{"formula": "Cu3BS4", "sg": "I-42m", "xc": "DFT (r2SCAN)", "V/N [Å^3/atom]": 15.7}
{"formula": "Ti2CrCoPt2Al2", "sg": "Pmmm", "case": "-0.75% uniaxial strain along [100]", "xc": "DFT (r2SCAN)", "remark": "doubtful", "density of states N(E) averaged over approximately EF ± 0.2 eV [states/eV per atom]": 0.326, "spin polarisation near the Fermi level [%]": 93.47, "largest local spin magnetic moment μ_spin [Bohr magnetons]": 1.498}
{"formula": "CrCo3", "sg": "Pmmn", "xc": "DFT (PBEsol)", "remark": "doubtful", "polycrystalline longitudinal elastic wave velocity vl [km/s]": 7.062, "polycrystalline transverse sound velocity [km/s]": 4.020, "elastic-constant Debye temperature TD [K]": 613.7}
{"formula": "Mg4SnSiO8", "sg": "P3m1", "xc": "rMS-RPBEl", "formation energy [eV atom⁻¹]": -2.30}
{"formula": "SnGe3C2", "sg": "P3m1", "xc": "DFT (r2SCAN)", "formation energy [eV atom⁻¹]": 0.62}
{"formula": "RuFe3Al4", "sg": "P4/mmm", "xc": "PET-OMat-S (machine-learned potential)", "C44 [GPa]": 120.7, "Voigt-Reuss-Hill Poisson ratio ν_VRH": 0.303, "polycrystalline longitudinal elastic wave velocity vl [km/s]": 6.475, "polycrystalline transverse sound velocity [km/s]": 3.445, "elastic-constant Debye temperature TD [K]": 495.4}
{"formula": "Ga2ScAlO6", "sg": "C2/m", "case": "on the lattice of Lu2ScAlO6", "xc": "DFT (r2SCAN)", "average electron effective mass [m₀]": 0.32}
{"formula": "Cu2MnSnS4", "sg": "Aem2", "case": "on the lattice of Cu2HgSnS4", "xc": "PBEsol+DMFT", "long-time d-shell moment in the paramagnet (maximum over sites) [Bohr magnetons]": 4.468, "largest equal-time local magnetic moment of any d shell [Bohr magnetons]": 4.515}
{"formula": "Ti5Co4Al", "sg": "P4/mmm", "case": "-2% biaxial strain in the (110) plane", "xc": "DFT (PBEsol)", "remark": "doubtful", "magnetic moment [μB per atom]": 0.22}
{"formula": "Ba2BiSbO6", "sg": "R-3", "case": "+1% biaxial strain in the (0001) plane", "xc": "DFT (PBEsol)", "V/N [Å^3/atom]": 15.7, "measured": "unstrained Ba2BiSbO6 (R-3): volume 15.66 Å³/atom (diffraction)"}
{"formula": "LiICl2", "sg": "P6_3/mmc", "xc": "SOGGA11", "remark": "without LO-TO splitting", "highest Γ-point phonon frequency [1/cm]": 545}
{"formula": "GaBSb2", "sg": "R3m", "xc": "DFT (PBEsol)", "density of states N(E) averaged over approximately EF ± 0.2 eV [states/eV per atom]": 0.077}
{"formula": "NiCu6", "sg": "Fmmm", "xc": "MACE-MPA-0 (machine-learned potential)", "formation energy [eV atom⁻¹]": 0.04}
{"formula": "Mo2RhCu5", "sg": "Amm2", "xc": "hybrid DFT (HSE06)", "remark": "doubtful: it includes the strain energy of another functional's geometry", "formation energy [eV atom⁻¹]": 0.34}
{"formula": "CdGeP2", "sg": "Amm2", "xc": "r²SCAN-L", "density of states N(E) averaged over approximately EF ± 0.4 eV [states/eV per atom]": 0.242}
{"formula": "TaTcIrAl", "sg": "P4_2/mmc", "xc": "DFT (r2SCAN)", "formation energy [eV atom⁻¹]": -0.77}